Ca3 Ce1 Na1 O13 V3 (space group P2_1) by r2SCAN+U => ΔHf -2.98 eV atom⁻¹
cadmium titanate (CdTiO3) (space group Pna2_1) by r²SCAN => ΔHf -2.52 eV atom⁻¹ [experiment: CdTiO3 (α): formation enthalpy = -2.5535 eV/atom (298 K)]
Ge4 Tm1 Zr1 (space group Amm2) by r²SCAN => ΔHf -0.65 eV atom⁻¹
La1 P1 Se1 Sr1 (space group P4/mmm) by HSE06 => ΔHf -1.96 eV atom⁻¹
Al9 Ir3 Lu2 (space group Cmcm) by r²SCAN => ΔHf -0.91 eV atom⁻¹
potassium amide (KNH2) (space group P2_1/m) by r²SCAN => ΔHf -0.42 eV atom⁻¹ [experiment: formation enthalpy = -28.25 kcal/mol (298 K)]
Mg3 Se6 Si2 (space group P-31c) by r2SCAN+rVV10 => ΔHf -1.03 eV atom⁻¹
Hg2SbF6 (space group P-1) by r2SCAN+rVV10 => ΔHf -2.04 eV atom⁻¹
Fe2 Mn2 Si2 Ti1 W1 (space group I-42d) by r²SCAN => ΔHf -0.30 eV atom⁻¹
Pd2 S1 Te3 (space group Cm) by r2SCAN+rVV10 => ΔHf -0.30 eV atom⁻¹
Ce2MnN3 (space group Immm) by PBEsol => ΔHf -1.36 eV atom⁻¹ [experiment: formation enthalpy = -928 kJ/mol (oxide-melt drop solution calorimetry)]
O5 Pd1 Sr4 (space group I4/m), non-spin-polarized by r²SCAN => ΔHf -2.34 eV atom⁻¹
calcium strontium orthosilicate (SrCaSiO4) (space group P2_1/c) by r2SCAN+rVV10 => ΔHf -3.36 eV atom⁻¹
Hf2 Sc3 Sn3 (space group Cmcm) by r²SCAN => ΔHf -0.60 eV atom⁻¹
F15 Mn2 Ti2 (space group P2_1) by r2SCAN+U+rVV10 => ΔHf -3.07 eV atom⁻¹
K1 O2 Sb1 (space group C2/c) by r2SCAN+rVV10 => ΔHf -1.70 eV atom⁻¹
Ag1 Al1 S1 Te1 (space group I2_12_12_1) by r2SCAN+rVV10 => ΔHf -0.61 eV atom⁻¹
As2 Cs1 Ga1 Li1 Rb1 (space group Pbcm) by HSE06+D3 => ΔHf -0.71 eV atom⁻¹
Au1 Ga16 Ni7 S32 (space group C2/m) by r2SCAN+rVV10 => ΔHf -0.71 eV atom⁻¹
ThZr2N4 (space group Cmcm) by r²SCAN => ΔHf -1.84 eV atom⁻¹
Be15 Ge15 In2 N32 (space group P1) by r2SCANh => ΔHf -0.69 eV atom⁻¹
h-indium manganite (space group P6_3cm) by r²SCAN => ΔHf -1.97 eV atom⁻¹
Bi3 S6 Sb1 (space group P2_1/m) by r2SCAN+rVV10 => ΔHf -0.39 eV atom⁻¹
As4 Mg1 Sn2 Zn1 (space group I-4) by r²SCAN => ΔHf -0.33 eV atom⁻¹